Simulation summary

ordered AlP0.5As0.5 [R3m, no. 160], neutral P on the As site, calculated in a cell of 64 atoms by PBE -> calculated maximum gap around the Fermi energy 1.420 eV, calculated E_LUMO − E_HOMO 1.420 eV
Cu2WP2Cl2, atomically thin sheet by HSE06 -> calculated maximum gap around the Fermi energy 1.582 eV, calculated E_LUMO − E_HOMO 1.582 eV
Cd4Zn2SSe5 [P3m1] by PBEsol -> calculated maximum gap around the Fermi energy 0.612 eV, calculated E_LUMO − E_HOMO 0.612 eV
ordered Sn2Si0.5Ge0.5N4 [Pm, no. 6], Al-on-Sn substitution (site 3 of 4), Al doping level: 12.5% by PBEsol -> calculated maximum gap around the Fermi energy 1.018 eV, calculated E_LUMO − E_HOMO 0.000 eV
orthorhombic LaScO3, Bi-on-La substitution, substituted fraction x = 1/8 by PBEsol -> calculated maximum gap around the Fermi energy 3.785 eV, calculated E_LUMO − E_HOMO 3.785 eV; vs observed: undoped LaScO3 (Pnma): band gap = 6.0 eV (onset of optical conductivity)
β-Si3N4 [P63/m, no. 176] by HSEsol -> calculated maximum gap around the Fermi energy 5.687 eV, calculated E_LUMO − E_HOMO 5.687 eV; vs observed: Si3N4 (amorphous): band gap = 5.0 eV (approximate value)
ordered Mg0.25Zn0.75O [Pm, no. 6] by PBE -> calculated maximum gap around the Fermi energy 1.132 eV, calculated E_LUMO − E_HOMO 1.132 eV; vs observed: Mg0.25Zn0.75O (alloy, P63mc): band gap = 3.83 eV (film, optical absorption)
AgAlS2 [P3m1, no. 156], P-on-S substitution (6-fold site), P doping level: 5.56% by HSE06 -> calculated maximum gap around the Fermi energy 1.901 eV, calculated E_LUMO − E_HOMO 0.000 eV, net spin magnetisation per cell 1 Bohr magnetons, maximum local spin moment 0.207 Bohr magnetons; vs observed: undoped AgAlS2 (I-42d): band gap = 3.13 eV (single crystal, room-temperature gap)
GaBP2 [P-4m2, no. 115] by RPBE -> calculated maximum gap around the Fermi energy 0.481 eV, calculated E_LUMO − E_HOMO 0.481 eV
ordered Hg0.5Zn0.5S0.5Se0.5 [R3m, no. 160], neutral missing Hg atom, calculated in a cell of 28 atoms by HSE06 (remark: doubtful: the moment doesn't fit the electron count, so bands are partly filled on this k-mesh) -> calculated maximum gap around the Fermi energy 1.359 eV, calculated E_LUMO − E_HOMO 0.000 eV, net spin magnetisation per cell 1.25 Bohr magnetons, maximum local spin moment 0.224 Bohr magnetons
ordered Hf0.25Ti0.75O2 [P2/m, no. 10] by PBEsol -> calculated maximum gap around the Fermi energy 2.065 eV, calculated E_LUMO − E_HOMO 2.065 eV
Ba2SnTiO6 [Fm-3m, no. 225] by LDA -> calculated maximum gap around the Fermi energy 2.872 eV, calculated E_LUMO − E_HOMO 2.872 eV
diamond cubic Si by PW91 -> calculated maximum gap around the Fermi energy 0.671 eV, calculated E_LUMO − E_HOMO 0.671 eV; vs observed: band gap = 1.1 eV (diamond cubic)
ordered CsMgBr1.5I1.5 [Pm, no. 6] by PBEsol -> calculated maximum gap around the Fermi energy 3.494 eV, calculated E_LUMO − E_HOMO 3.494 eV
ordered Sn0.5Ge0.25Si0.25O2 [Cmmm, no. 65] by PBE0 -> calculated maximum gap around the Fermi energy 3.668 eV, calculated E_LUMO − E_HOMO 3.668 eV
ordered Ga0.5Al1.5O3 [R3, no. 146], neutral Ga on the Al site (site 2 of 3), calculated in a cell of 70 atoms by r2SCAN -> calculated maximum gap around the Fermi energy 5.697 eV, calculated E_LUMO − E_HOMO 5.697 eV; vs observed: Ga0.5Al1.5O3 (alloy, R-3c): band gap = 7.88 eV (film, XPS energy-loss onset)
Ga2AlP3 [Cm, no. 8], neutral Li in an interstitial position, calculated in a cell of 30 atoms by PBEsol (remark: doubtful: it relaxed to a cell whose proportions differ from the given one's by over 8%) -> calculated maximum gap around the Fermi energy 1.418 eV, calculated E_LUMO − E_HOMO 0.000 eV
ordered Ge0.5Si0.5C [P-4m2, no. 115], neutral missing C atom, calculated in a cell of 32 atoms by HSE06 (remark: doubtful: the moment doesn't fit the electron count, so bands are partly filled on this k-mesh) -> calculated maximum gap around the Fermi energy 1.326 eV, calculated E_LUMO − E_HOMO 0.000 eV, net spin magnetisation per cell 1.246 Bohr magnetons, maximum local spin moment 0.114 Bohr magnetons
CoSbS [P213, no. 198], neutral S on the Sb site, calculated in a cell of 24 atoms by PBEsol -> calculated maximum gap around the Fermi energy 0.262 eV, calculated E_LUMO − E_HOMO 0.000 eV; vs observed: undoped CoSbS (Pbca): band gap = 0.69 eV (polycrystal, Arrhenius slope of the intrinsic resistivity above 700 K)
Mn2V2O7 [C2/m], P substituting for O (4-fold site), 1 in 21 by PBE0 -> calculated maximum gap around the Fermi energy 1.328 eV, calculated E_LUMO − E_HOMO 1.328 eV, net spin magnetisation per cell 29 Bohr magnetons, maximum local spin moment 3.979 Bohr magnetons; vs observed: undoped Mn2V2O7 (beta, monoclinic thortveitite-like, C2/m): band gap = 1.75 eV (powder, UV-vis diffuse reflectance)
ordered Ge0.5Si0.5O2 [Cmmm, no. 65], Al-on-Si substitution, substituted fraction x = 1/4 by PW91 -> calculated maximum gap around the Fermi energy 3.045 eV, calculated E_LUMO − E_HOMO 0.000 eV
WSSe [P-6m2, no. 187] by GFN1-xTB (tight binding) (remark: doubtful: it relaxed to a cell whose proportions differ from the given one's by over 8%) -> calculated maximum gap around the Fermi energy 0.965 eV, calculated E_LUMO − E_HOMO 0.965 eV; vs observed: WSSe (P3m1): optical gap = 1.89 eV (film, 1 layer, 4 K, reflectance contrast and photoluminescence)
MgMnTe2 [P-4m2, no. 115] by HSE06 -> calculated maximum gap around the Fermi energy 3.272 eV, calculated E_LUMO − E_HOMO 3.272 eV, maximum local spin moment 4.419 Bohr magnetons
BN, Ge-on-N substitution in a sheet, substituted fraction x = 1/16 by optB86b-vdW -> calculated maximum gap around the Fermi energy 2.685 eV, calculated E_LUMO − E_HOMO 0.510 eV